Simulation summary

compound  space group  case  theory  remark  result  experimental value
V  Im-3m  at 3 GPa  RPBE  -  mean atomic volume 13.7 A^3/atom  V (Im-3m) at ambient pressure: volume = 13.85 Å³/atom (diffraction)
Fe2Co3Pt  Cmmm  -3% biaxial strain in the (001) plane  EAM (force field)  -  mean atomic volume 11.3 A^3/atom  -
Ba₂Ti₂N₃F₃  P-4m2, tetragonal  cell parameters taken from Ba₂Zr₂N₃F₃  DFT (PBE)  -  mean distance to the closest neighbouring atom 2.288 angstrom; Ti-site bond length averaged over the 6 nearest neighbours 2.176 angstrom  -
beta-cuprous chloride  -  ε_[11-20] = -1%, uniaxial  PBE+D4  -  E(ε) − E(0) 1.481 meV atom⁻¹; uniaxial stress σ (positive in tension) -0.522 GPa  -
PbBe₂Ge₂  P4/nmm, tetragonal  -  r2SCAN+D3(BJ)  doubtful  mean density of states in a window of roughly ±0.2 eV centred on E_F 0.186 states/eV per atom  -
MgCd₄ZnS₆  P3m1, trigonal  (10-10) in-plane biaxial strain of -1.2%  PW91  -  calculated E_g 1.37 eV  -
FeSb2  Pnnm  -  DFT (PBEsol)  -  mean density of states in a window of roughly ±0.2 eV centred on E_F 0.901 states/eV per atom; spin polarization near E_F -68.49 %; maximum atom-resolved spin moment 1.090 Bohr magnetons  -
TiWCN  P3m1, trigonal  ε_[0001] = -3%, uniaxial  hybrid DFT (HSE06)  -  calculated E_g 0.00 eV  -